First-principles data

[r2SCAN meta-GGA] LaYLuScO6 in R3: formation energy = -3.77 eV/atom
[MACE-MPA-0 (machine-learned potential)] ScIn3Te4 in I-42m, (100) surface, 4.1 Å film: surface energy per unit area = 0.10 J m⁻²
[r2SCAN meta-GGA] Au9HgSn2(1 0 0) in C2, 4.4 Å thick film (remark: doubtful): electronic DOS in a window of about ±0.2 eV centered on the Fermi energy = 0.262 states/eV per atom
[HSE06@PBE] antimony selenide (Sb2Se3) in Pnma, two-dimensional structure, 2-layer-thick film: theoretical smallest valence-to-conduction band gap at the same k-point = 1.347 eV; vs observed: bulk Sb2Se3 (Pnma): smallest direct gap = 1.22 eV
[GGA-PBEsol] Ca2Au2Pb(1 0 0) in P4/mbm, 11.9 Å thick film: ⟨dNN⟩ = 2.922 Å, extent of the slab's atomic coordinates along the surface normal = 10.17 Å, shortest interatomic distance = 2.822 Å
[GGA-PBE] AlCu(0 0 1) in Pmmn, 10.3 Å thick film: ⟨dNN⟩ = 2.586 Å, extent of the slab's atomic coordinates along the surface normal = 8.980 Å, shortest interatomic distance = 2.584 Å
[vdW-DF-C09] ordered Sc0.6In0.4N(1 1 0) in I4/mmm, 4.5 Å thick film: ionisation energy = 4.03 eV
[r2SCAN+rVV10] hexagonal LaCl3 in P63/m, neutral Cl vacancy, 24-atom cell: total spin moment per cell = 1 μB, maximum atom-resolved spin moment = 0.128 μB
[GGA-PBE] ordered Ge0.75Si0.25 in P3m1, neutral vacancy on the Ge sublattice (site 6 of 9), 48-atom supercell (remark: doubtful): total spin moment per cell = 0.173 μB, maximum atom-resolved spin moment = 0.087 μB
[GGA-PBEsol] ScInAlN3 in P3m1, neutral vacancy on the Sc sublattice, 24-atom supercell: mean radial displacement of the defect's first coordination shell (positive outward) = 0.102 Å, maximum change in position of a host atom = 0.127 Å
[r2SCAN meta-GGA] potassium aluminum molybdate (KAlMo2O8) in P-3m1: V/N = 15.6 Å^3/atom
[GGA-PBE] Pd2Al(0 1 0) in Pnma, 6.2 Å thick film: E_vac − EF = 4.66 eV
[GGA-PBE] TiMnGa2 in Pmmm: electronic DOS in a window of about ±0.2 eV centered on the Fermi energy = 0.712 states/eV per atom, mean Fermi velocity ⟨vF⟩ = 3.208 10⁵ m/s, spin polarisation near the Fermi level = 14.15 %, maximum atom-resolved spin moment = 2.483 μB
[GGA-PBE] CoFe(0 0 1) in Imma, 16.1 Å thick film: theoretical VBM–CBM gap = 0.00 eV; vs observed: bulk CoFe (phase not stated): band gap = 0 eV (metallic, no gap)
[DFT-LDA] silicon (Si) in I41/amd, substitutional Sb dopant, 1-in-32 doping, with -0.8% equibiaxial strain parallel to (001): theoretical largest gap near EF = 0.388 eV, theoretical gap between the highest occupied and lowest unoccupied levels = 0.000 eV; vs observed: undoped Si (phase not stated): band gap = 1.17 eV (indirect, X valley)
[GGA-PBEsol] B1 cesium iodide, neutral vacancy on the I sublattice, 32-atom supercell: total spin moment per cell = 0.999 μB, maximum atom-resolved spin moment = 0.009 μB
[MACE-MPA-0 (machine-learned potential)] CSi3 in P3: V/N = 15.0 Å^3/atom
[PBE+D3(BJ)] 2H-cadmium iodide: theoretical VBM–CBM gap = 2.29 eV; vs observed: band gap = 3.48 eV (an indirect gap, at 77 K, by optical absorption, on a single crystal)
[GGA-PBE] TaWMo(0 1 0) in Fmm2, 6.8 Å thick film: E_vac − EF = 4.79 eV
[GGA-PBE] Nb2VC3 in Immm: theoretical VBM–CBM gap = 0.00 eV
[PBE+D3] MgCd2Zn2Te5 in Imm2, (010) surface, 4.5 Å film (remark: doubtful: it includes the strain energy of another functional's geometry): surface energy per unit area = 0.40 J m⁻²
[MACE-MPA-0 (machine-learned potential)] KCaCO3F(11-20) in P-6m2, 10.2 Å thick film: surface energy per unit area = 0.44 J m⁻²
[vdW-DF-cx] manganese diboride (MnB2) in P6/mmm, neutral N in an interstitial position, B-rich case, periodic cell with 24 atoms (remark: doubtful: it includes the strain energy of another functional's geometry): energy of formation = 4.64 eV
[MS2] orthorhombic osmium diboride in Pmmn: electronic DOS in a window of about ±0.4 eV centered on the Fermi energy = 0.211 states/eV per atom
[HSE06 hybrid DFT] copper indium telluride (CuInTe2) in I-42d, (1 1 0) slab, 4.3 Å thick film: ionisation energy = 5.25 eV
[DFT-LDA] B2AsSb(11-20) in R3m, 8.9 Å thick film: ionisation energy = 5.11 eV
[GGA-PBEsol] Al4PAs3 in Amm2: a-axis lattice constant = 3.982 Å, unit-cell parameter b = 7.971 Å, lattice parameter c = 11.26 Å
[GGA-PBEsol] nickel trialuminide (NiAl3) in P21/m: formation energy = -0.25 eV/atom; vs observed: NiAl3 (Pnma): formation enthalpy = -150.6 kJ/mol
[r2SCAN meta-GGA] D0c Pt3Al: electronic DOS in a window of about ±0.4 eV centered on the Fermi energy = 0.495 states/eV per atom
[DFT-LDA] rhombohedral antimony(0001), 18.4 Å thick film (remark: doubtful: the k-mesh, or the interpolation on it, may be too coarse): electronic DOS in a window of about ±0.2 eV centered on the Fermi energy = 0.116 states/eV per atom
[WC] SnGeSi4O12 in C2: electron band mass = 0.67 m_e
[HSE06 hybrid DFT] SnGe3Se4 in P21/m, sheet, 2 layers: ionisation energy = 4.89 eV